Simulation summary

Compound  Symmetry  observed  Theory  Bulk elastic modulus [GPa]
Zr2Ni3Sn2  R3m  -  PET-OMat-S (machine-learned potential)  130
MgTiTa  P4/nmm  -  EAM (force field)  77
Zr₄SeS₇  R3m, No. 160  -  GGA-PBEsol  42
MgScS₂  R3̄m, No. 166  -  PET-MAD-S 1.6 (machine-learned potential)  94
La₂Ru₅Si₄  Fmmm, No. 69  -  PET-OMat-S (machine-learned potential)  144
InAl₂P₃  Cc, No. 9  -  r²SCAN  83
Sn₂GeTe₄  C2/m, No. 12  -  LDA  40
Mg4ZnCdO6  C2  -  MACE-MPA-0 (machine-learned potential)  146
CaZnSi2N4  I-4  -  GGA-PBEsol  162
Hf₂Sn₂S₅Se₃  Pm, No. 6  -  PET-MAD-S 1.6+D3(BJ) (machine-learned potential)  34
Hf3TaPt4Si4  Pm  -  PET-OMAD-S (machine-learned potential)  197
Sc₅GeSe₂S₃  C2/m, No. 12  -  r²SCAN  79
zinc blende beryllium polonide  -  -  r²SCAN  51
AgBi₂S₃F  P2₁/m, No. 11  -  GGA-PBEsol  52
NiPdZn₁₀  Imm2, No. 44  -  r²SCAN  118
Y₂Rh₂In  Immm, No. 71  -  GGA-PBEsol  112
CoPt₂Cu₄  Immm, No. 71  -  MACE-MPA-0 (machine-learned potential)  168
La₃As₂S  P3̄m1, No. 164  -  GGA-PBEsol  77
Cs2BaCdHgS4  Cm  -  GGA-PBEsol  22
AlGa₃S₆  Cm, No. 8  -  r²SCAN  34
TaW₂Mo  P4mm, No. 99  -  PET-OMat-S (machine-learned potential)  259
Bi5Se8  F-43m  -  LDA  32
Cr4AgZnSe8  F-43m  -  PET-OMat-S (machine-learned potential)  69
CuS  F-43m  -  PET-OMAD-S (machine-learned potential)  93
cesium lead tribromide (CsPbBr₃)  Cmcm, No. 63  CsPbBr3 (orthorhombic perovskite, Pnma): bulk modulus = 17.5 GPa (300 K, high-pressure synchrotron powder XRD)  PET-OMAD-S (machine-learned potential)  15
Ba₃Au₂Ge₄  C2/m, No. 12  -  PET-OMat-S (machine-learned potential)  46
W₃SeS₅  Cm, No. 8  -  r2SCAN+D3(BJ)  60
B3 beryllium telluride  -  bulk modulus = 66.8 GPa (zinc blende (B3), powder, 300 K)  GGA-PBEsol  60
Ta₃MoRu₁₀Co₂  I4/mmm, No. 139  -  SevenNet-0 (machine-learned potential)  261
Sb₂SSe₂  Cm, No. 8  -  PET-OMat-S+D3(BJ) (machine-learned potential)  37
NbMoWPt₂Si₆  Cm, No. 8  -  r²SCAN  196
W₂Mo₄RuIr  Pmmm, No. 47  -  PET-OMat-S (machine-learned potential)  269